{"formula": "ScFeCo2Sb2(100) slab", "sg": "Pmn2_1", "case": "t_film = 8.3 Å", "xc": "PBEsol", "γ_surf [J m⁻²]": 1.53}
{"formula": "BaZnIn3", "sg": "I4mm", "case": "B_i^{0}, 25-atom supercell, referenced to the pure elements", "xc": "r2SCAN", "ΔEf [eV]": 2.70}
{"formula": "In2Si2O7", "sg": "C2/m", "case": "Ga substituting for Si, 1 in 8", "xc": "MGGAC", "net spin magnetization integrated over the cell [Bohr magnetons]": 1.022, "largest local magnetic moment (spin contribution) [Bohr magnetons]": 0.394}
{"formula": "FrKCl2(11-20) slab", "sg": "R-3m", "case": "t_film = 7.0 Å", "xc": "HSE12s+SOC", "calculated VBM–CBM gap [eV]": 4.88}
{"formula": "FeCoNi2(11-20) slab", "sg": "P-3m1", "case": "t_film = 7.4 Å", "xc": "optB88-vdW", "remark": "doubtful: it includes the strain energy of another functional's geometry", "γ_surf [J m⁻²]": 2.75}
{"formula": "NbMo3S4Se4", "sg": "Cm", "xc": "rVV10", "electronic density of states near the Fermi level (within about 0.4 eV) [states/eV per atom]": 0.350}
{"formula": "2H-SiC", "sg": "P6_3mc", "case": "Sn_Si, on 1 of 24 sublattice sites", "xc": "MGGAC", "calculated largest gap near EF [eV]": 3.042, "calculated energy separation between the highest filled and lowest empty states [eV]": 3.042, "measured": "undoped SiC (2H, P63mc): band gap 3.3 eV (298 K, indirect, approximate)"}
{"formula": "Sc5Si2Te2", "case": "thin film exposing the (001) face, about 11 Å thick, orientation given in the ordered crystal's axes, with lanthanum in place of the outermost scandium", "xc": "r2SCAN", "electronic density of states near the Fermi level (within about 0.2 eV) [states/eV per atom]": 0.853}
{"formula": "Ba2ZrSnO6", "sg": "P4/mmm", "case": "Sn_i^{0}, 30-atom supercell, referenced to the pure elements", "xc": "HSE06", "remark": "doubtful: it includes the strain energy of another functional's geometry", "ΔEf [eV]": 9.23}
{"formula": "Na2NiPbO4", "sg": "P2/m", "xc": "r2SCAN", "enthalpy of formation [eV/atom]": -1.39}
{"formula": "Ba5Sr4", "sg": "I4/mmm", "xc": "PBEsol", "electronic density of states near the Fermi level (within about 0.2 eV) [states/eV per atom]": 1.177, "G_VRH [GPa]": 6.08, "aggregate Young's modulus Y (VRH) [GPa]": 15.32, "elastic stiffness coefficient c11 [GPa]": 13.28, "elastic stiffness coefficient c12 [GPa]": 9.56, "elastic stiffness coefficient c13 [GPa]": 9.24}
{"formula": "CaNiN", "sg": "P4_2/mmc", "case": "Co_Ni, on 1 of 8 sublattice sites", "xc": "r2SCAN+rVV10", "electronic density of states near the Fermi level (within about 0.4 eV) [states/eV per atom]": 0.438, "electron spin polarization in an energy window around EF [%]": 7.70, "largest local magnetic moment (spin contribution) [Bohr magnetons]": 1.204}
{"formula": "IrPd3Ni4Si8", "sg": "Cm", "case": "V_Pd^{0} (next to 2 Ni, 2 Pd and 6 Si), periodic cell with 32 atoms", "xc": "LDA", "electronic density of states near the Fermi level (within about 0.4 eV) [states/eV per atom]": 0.305}
{"formula": "CaO", "xc": "HSE06", "calculated VBM–CBM gap [eV]": 5.31, "measured": "band gap 7.0 eV"}
{"formula": "CuIn6Sb2(10-10) slab", "sg": "P-62m", "case": "t_film = 6.8 Å", "xc": "r2SCAN", "γ_surf [J m⁻²]": 0.31}
{"formula": "CoPt3", "sg": "I4/mmm", "xc": "WC", "electronic density of states near the Fermi level (within about 0.2 eV) [states/eV per atom]": 1.310, "avg. Fermi velocity vF [10⁵ m/s]": 3.073, "electron spin polarization in an energy window around EF [%]": -24.54, "largest local magnetic moment (spin contribution) [Bohr magnetons]": 1.952, "measured": "CoPt3 (Pm-3m): ordered moment 1.64 μB (for Co, polarized neutron diffraction)"}
{"formula": "BaAuAl2Ge", "sg": "I4mm", "xc": "r2SCAN", "unit-cell parameter a [Å]": 4.444, "c-axis lattice parameter [Å]": 11.37}
{"formula": "Sr3SiO", "sg": "Imma", "case": "Sb substituting for Si, 1 in 8", "xc": "RS-DDH", "remark": "doubtful", "net spin magnetization integrated over the cell [Bohr magnetons]": 1}
{"formula": "ordered Ta0.4Nb0.6Ru", "sg": "P2/m", "xc": "LDA", "electronic density of states near the Fermi level (within about 0.4 eV) [states/eV per atom]": 0.624}
{"formula": "Yb3Cu4Si4", "sg": "C2/m", "case": "V_Yb^{0} (12-fold site), 33-atom supercell, referenced to the pure elements", "xc": "SG4", "remark": "doubtful: it includes the strain energy of another functional's geometry", "ΔEf [eV]": 3.85}
{"formula": "MnV2ZrO6", "sg": "R3", "xc": "MS1", "calculated energy separation between the highest filled and lowest empty states [eV]": 0.512}
{"formula": "ZrNiGe2", "sg": "P4/nmm", "case": "Zr_Ni^{0}, periodic cell with 32 atoms", "xc": "PBEsol", "electronic density of states near the Fermi level (within about 0.4 eV) [states/eV per atom]": 0.534}
{"formula": "WNi4(101) slab", "sg": "I4/m", "case": "t_film = 11.9 Å", "xc": "PBEsol", "γ_surf [J m⁻²]": 3.20}
{"formula": "Si2GeSn", "sg": "P-3m1", "case": "As substituting for Ge, 1 in 8", "xc": "HSE06", "remark": "doubtful: it includes the strain energy of another functional's geometry", "energy of substitution [eV]": 0.58}
{"formula": "Fe2Co3Ge(10-10) slab", "sg": "P-3m1", "case": "t_film = 10.3 Å", "xc": "PBEsol", "workfunction [eV]": 4.55}
{"formula": "SbSe2", "sg": "C2/m", "xc": "r2SCAN", "remark": "doubtful: it includes the strain energy of another functional's geometry", "enthalpy of formation [eV/atom]": -0.23}
{"formula": "Nb2MoZn(110) slab", "sg": "P4/mmm", "case": "t_film = 4.6 Å", "xc": "PBEsol", "electronic density of states near the Fermi level (within about 0.2 eV) [states/eV per atom]": 1.441}
{"formula": "NbS", "sg": "P-3m1", "case": "Hf_Nb, on 1 of 18 sublattice sites", "xc": "r2SCAN", "unit-cell parameter a [Å]": 3.301, "c-axis lattice parameter [Å]": 6.651, "average distance from the dopant site to its 6 nearest neighbors [Å]": 2.536, "ΔV/V (per-atom volumes) [%]": 0.571}
{"formula": "K2In2IBr5", "sg": "P1", "xc": "PET-OMAD-S+D3(BJ) (machine-learned potential)", "remark": "doubtful: it relaxed to a cell whose proportions differ from the given one's by over 8%", "V/N [Å^3/atom]": 34.0}
{"formula": "Cd3Zn2SeTe4(010) slab", "sg": "Imm2", "case": "t_film = 8.8 Å", "xc": "r2SCAN", "calculated VBM–CBM gap [eV]": 1.66}
{"formula": "CoCu2Al4", "case": "thin film exposing the (100) face, ≈12-Å-thick layer, indices in the ordered crystal's lattice basis", "xc": "HSEsol", "workfunction [eV]": 4.21}
{"formula": "Co10NiCu", "sg": "P3m1", "case": "Ru_Co (site 2 of 10), 3.33% Ru doping", "xc": "HSE06", "remark": "doubtful: the cells may be in different spin or electronic states, so their differences needn't come from the stated change", "electronic density of states near the Fermi level (within about 0.4 eV) [states/eV per atom]": 0.356, "electron spin polarization in an energy window around EF [%]": -40.51, "net spin magnetization integrated over the cell [Bohr magnetons]": 56.77, "largest local magnetic moment (spin contribution) [Bohr magnetons]": 2.043}